First-principles data

tetragonal LaSeBr (P4/nmm, No. 129) by vdW-DF3-opt2 => calculated lowest direct bandgap 0.771 eV
rhombohedral AgIrS2 (R-3m, No. 166) by optB88-vdW => calculated lowest direct bandgap 0.969 eV
trigonal ordered Mg0.25Cd0.75Te (P3m1, No. 156) by HSE06 => calculated lowest direct bandgap 1.839 eV
beta-HgS (F-43m), -0.5% uniaxial strain along [001] by HSE06 => calculated lowest direct bandgap 0.401 eV, strain energy 0.102 meV atom⁻¹, σ_uniaxial (tensile > 0) -0.243 GPa [measured: HgS (F-43m): optical gap 0.54 eV (film, absorption edge from transmission and reflection)]
GaBP2 (R3m), +3% uniaxial strain along [1-100] by HSE06+D3(BJ) => calculated lowest direct bandgap 1.763 eV
monoclinic Al4O4I3Br (Cm, No. 8), in the unit cell of Sc4O4I3Br by DD-r2SCANH+SOC => calculated lowest direct bandgap 3.782 eV
monoclinic SnPtS4 (P2/m, No. 10) by HSE06 => calculated lowest direct bandgap 0.625 eV
normal spinel magnesium aluminium oxide by PBEsol => calculated lowest direct bandgap 5.230 eV